First-principles data

We ran HSE12 on CdSbS$_{2}$Cl (C2/m, monoclinic) and found that its V/N is 24.6 Å³ per atom. As measured, CdSbS2Cl (Pnma) has a volume of 23.80 Å³/atom (293 K, diffraction).
We ran DFT-HSE06 on Zn$_{4}$MgS$_{3}$Se$_{2}$ (I-4m2, tetragonal) and found that its calculated band gap is 3.21 eV.
We ran PBEsol+D3 on Na$_{2}$BrI (R-3m, rhombohedral) and found that its aggregate shear-wave velocity V$_{S}$ is 1.790 km/s and its Debye temperature from elastic wave velocities is 194.5 K.
When nickel digermanide (Cmce, orthorhombic) (+0.75% shear strain between [100] and [010]) is calculated with SevenNet-0 (machine-learned potential), the E(ε) − E(0) is 0.033 meV/atom and the stress in shear is 0.095 GPa.
We ran LAK on dicobalt carbide (Pnnm, orthorhombic) (-2.25% uniaxial strain along [100]) (remark: doubtful: the average over energy may be far from the value at the Fermi level itself, and can even change the other way) and found that its electronic DOS in a window of about ±0.2 eV centered on the Fermi energy is 0.833 states/eV per atom.
We ran DFT-PBEsol on AgInTe2 (Pna21) and found that its V/N is 33.0 Å³ per atom. As measured, AgInTe2 (I-42d) has a volume of 33.02 Å³/atom (diffraction).
When Be4CdS5 (P3m1) is calculated with DFT-HSE06, the V/N is 16.2 Å³ per atom.
We ran DFT-PBEsol on InRuMn$_{2}$ (F-43m, cubic) and found that its E$_{f}$ is 0.15 eV atom⁻¹.
We ran PET-OMat-S (machine-learned potential) on Al$_{6}$OsReU$_{4}$ (P-3m1, trigonal) (+1.5% uniaxial strain along [0001]) and found that its E(ε) − E(0) is 2.033 meV/atom and its σ$_{uniaxial}$ (tensile > 0) is 2.455 GPa.
We ran DFT-r2SCAN on ferroelectric perovskite cadmium titanium oxide (Pna2$_{1}$, orthorhombic) and found that its a is 5.440 angstrom, its unit-cell parameter b is 5.321 angstrom, its unit-cell edge length c is 7.659 angstrom, its theoretical density is 6.241 g/cm³, its mean distance to the closest neighbouring atom is 1.993 angstrom and its smallest separation between any cadmium atom and another atom is 2.260 angstrom. In the lab, CdTiO3 (Pna21) shows a = 5.417, b = 5.348, c = 7.615 Å (diffraction, on the paper's own axes). In the lab, CdTiO3 (perovskite, Pnma) shows a density of 6.32 g/cm³.
We ran DFT-r2SCAN on Hf5C4O (R-3m) and found that its electronic DOS in a window of about ±0.2 eV centered on the Fermi energy is 0.263 states/eV per atom.
We ran WC on RbLaSe2 (R-3m) and found that its V/N is 33.3 Å³ per atom. In experiments on it, the volume is 33.60 Å³/atom (153 K, diffraction).